According to RS-DDH, InTaO4 in I41md has a calculated largest eigenvalue gap in the neighborhood of the Fermi level of 4.600 eV and a calculated highest occupied to lowest unoccupied eigenvalue gap of 4.600 eV. According to DFT (PBEsol), the point defect Sc_Ti in K2TiS3 in C2/c, #15 (on 1 of 4 sublattice sites) has a calculated largest eigenvalue gap in the neighborhood of the Fermi level of 0.763 eV and a calculated highest occupied to lowest unoccupied eigenvalue gap of 0.000 eV. According to HISS, the point defect Nb_Mg in wurtzite-derived Mg2PN3 (on 1 of 12 sublattice sites) (remark: doubtful) has a calculated largest eigenvalue gap in the neighborhood of the Fermi level of 2.142 eV. Measurements on undoped Mg2PN3 (Cmc21) find a band gap of 5.0 eV (powder, diffuse reflectance). According to TPSSh, defect chalcopyrite HgAl2S4 has a calculated largest eigenvalue gap in the neighborhood of the Fermi level of 2.959 eV and a calculated highest occupied to lowest unoccupied eigenvalue gap of 2.959 eV. According to DD-PBE0, Mg2InSbO6 in R3, #146 has a calculated largest eigenvalue gap in the neighborhood of the Fermi level of 5.067 eV and a calculated highest occupied to lowest unoccupied eigenvalue gap of 5.067 eV. At the GAM level, the point defect Pb_Ta in trirutile zinc tantalate (on 1 of 8 sublattice sites) shows a calculated largest eigenvalue gap in the neighborhood of the Fermi level of 2.305 eV and a calculated highest occupied to lowest unoccupied eigenvalue gap of 0.000 eV. In the lab, undoped ZnTa2O6 (Pbcn) shows a band gap of 4.36 eV. At the GW (G0W0 from r²SCAN) level, N substituting for O (site 2 of 4) in SiO2 in Pmma (1 in 24) (remark: doubtful) shows a calculated largest eigenvalue gap in the neighborhood of the Fermi level of 4.762 eV. As measured, undoped SiO2 (phase not stated) has a band gap of 8.8 eV (approximate value). According to DFT (LDA), Bi2S3O12 in C2/c, #15 has a calculated largest eigenvalue gap in the neighborhood of the Fermi level of 4.165 eV and a calculated highest occupied to lowest unoccupied eigenvalue gap of 4.165 eV. At the hybrid DFT (HSE06) level, the point defect v_P^0 in BaMgPF in P4/nmm, #129 (64 atoms per supercell) shows a calculated largest eigenvalue gap in the neighborhood of the Fermi level of 1.683 eV and a maximum spin magnetic moment on a single atom of 0.009 μB. At the M06-SX level, Mg2Cd5HgTe8 in Cm, #8 shows a calculated largest eigenvalue gap in the neighborhood of the Fermi level of 1.766 eV and a calculated highest occupied to lowest unoccupied eigenvalue gap of 1.766 eV. According to hybrid DFT (HSE06), AgBC4N4 in P-43m has a calculated largest eigenvalue gap in the neighborhood of the Fermi level of 6.116 eV and a calculated highest occupied to lowest unoccupied eigenvalue gap of 6.116 eV. At the DD-RSH-CAM level, the point defect P_O (site 3 of 4) in Ba4Zr3O10 in I4/mmm, #139 (on 1 of 20 sublattice sites) (remark: doubtful: the run may have ended in a false, metastable or unconverged electronic or spin state) shows a calculated largest eigenvalue gap in the neighborhood of the Fermi level of 2.060 eV and a calculated highest occupied to lowest unoccupied eigenvalue gap of 0.000 eV. According to DFT (PBEsol), the point defect Se_Ge in magnesium germanium diarsenide in I-42d, #122 (on 1 of 8 sublattice sites) has a calculated largest eigenvalue gap in the neighborhood of the Fermi level of 0.330 eV and a calculated highest occupied to lowest unoccupied eigenvalue gap of 0.330 eV. According to TASK, the point defect v_Hg^0 (site 2 of 2) in Hg2Zn4S5Se in P3m1, #156 (36 atoms per supercell) (remark: doubtful: the moment doesn't fit the electron count, so bands are partly filled on this k-mesh) has a calculated largest eigenvalue gap in the neighborhood of the Fermi level of 1.772 eV and a calculated highest occupied to lowest unoccupied eigenvalue gap of 0.000 eV. At the r²SCAN+rVV10 level, Ca8Ta8SO27 in Pmm2, #25 shows a calculated largest eigenvalue gap in the neighborhood of the Fermi level of 2.280 eV and a calculated highest occupied to lowest unoccupied eigenvalue gap of 2.280 eV. According to CAM-B3LYP, LaAlGeO5 in C2/c, #15 has a calculated largest eigenvalue gap in the neighborhood of the Fermi level of 8.751 eV and a calculated highest occupied to lowest unoccupied eigenvalue gap of 8.751 eV. According to DFT (r2SCAN), the point defect N_O (site 1 of 2) in MgMn2SnO6 in R3, #146 (on 1 of 24 sublattice sites) has a calculated largest eigenvalue gap in the neighborhood of the Fermi level of 0.320 eV and a calculated highest occupied to lowest unoccupied eigenvalue gap of 0.000 eV. According to LC-ωPBE, the point defect Br_I in Cs2CaCl2I2 in I4/mmm, #139 (on 1 of 10 sublattice sites) has a calculated largest eigenvalue gap in the neighborhood of the Fermi level of 10.44 eV and a calculated highest occupied to lowest unoccupied eigenvalue gap of 10.44 eV. At the hybrid DFT (HSE06) level, potassium metaniobate in Pm, #6 shows a calculated largest eigenvalue gap in the neighborhood of the Fermi level of 3.003 eV and a calculated highest occupied to lowest unoccupied eigenvalue gap of 3.003 eV. At the hybrid DFT (HSE06) level, the point defect Co_Mg in normal spinel magnesium aluminium oxide (on 1 of 8 sublattice sites) shows a calculated largest eigenvalue gap in the neighborhood of the Fermi level of 5.547 eV, a calculated highest occupied to lowest unoccupied eigenvalue gap of 5.547 eV, a total magnetization of the cell of 3 μB and a maximum spin magnetic moment on a single atom of 2.589 μB. According to DFT (PBEsol), the point defect v_O^0 (site 7 of 8) in Cd4Sn5GeO16 in P-1, #2 (26 atoms per supercell) has a calculated largest eigenvalue gap in the neighborhood of the Fermi level of 0.413 eV and a calculated highest occupied to lowest unoccupied eigenvalue gap of 0.000 eV. At the DD-RSH-CAM level, the point defect O_i^0 in barium zinc oxide in Cmcm, #63 (32 atoms per supercell) shows a calculated largest eigenvalue gap in the neighborhood of the Fermi level of 5.455 eV and a calculated highest occupied to lowest unoccupied eigenvalue gap of 5.455 eV. At the hybrid DFT (HSE06) level, Zn3MoN4 in Pmn21 shows a calculated largest eigenvalue gap in the neighborhood of the Fermi level of 3.398 eV and a calculated highest occupied to lowest unoccupied eigenvalue gap of 3.398 eV. According to r²SCAN+D3(BJ)-ATM, the point defect Ba_La in orthorhombic lanthanum lutetium oxide (on 1 of 8 sublattice sites) has a calculated largest eigenvalue gap in the neighborhood of the Fermi level of 4.665 eV and a calculated highest occupied to lowest unoccupied eigenvalue gap of 0.000 eV. In experiments on undoped LaLuO3 (perovskite, Pnma), the optical gap is 5.6 eV.